- La4Se3O4 [Amm2]: OFR2 computed minimum direct band gap 1.387 eV; vs experiment: optical gap 1.9 eV (roughly, at an unstated temperature, by diffuse reflectance)
- InHg2AgSe4 [I-42m], -2% biaxial strain parallel to (001): GGA-PBEsol energy relative to the unstrained structure 2.756 meV atom⁻¹, average in-plane normal stress (+ tensile, − compressive) -0.799 GPa
- Nb3TaSe2 [P4mm], +1.5% biaxial strain parallel to (001): r²SCAN+D3(BJ) lowest ω_opt(Γ) (< 0 if imaginary) 53.74 cm^-1
- BaPdSiGe2 [I4mm], +2% biaxial strain in the (100) plane: HSE06 hybrid DFT computed energy band gap 0.00 eV
- BaV2PdO8 [P-3], -2% biaxial strain in the (11-20) plane: SevenNet-l3i5 (machine-learned potential) atomic volume 15.0 Å3/atom
- Mg2CdZnSe4 [P-4m2], +2% biaxial strain in the (110) plane: GGA-PBEsol computed minimum direct band gap 1.420 eV
- Bi2Mg2RbK [P4mm]: PBEsol0 atomic volume 33.8 Å3/atom
- Nb2Pd [I4/mcm], on the lattice of Nb2Ni: r2SCAN meta-GGA average nearest-neighbor distance ⟨dNN⟩ 2.566 angstrom, average of the 10 shortest interatomic distances from the Pd site 2.610 angstrom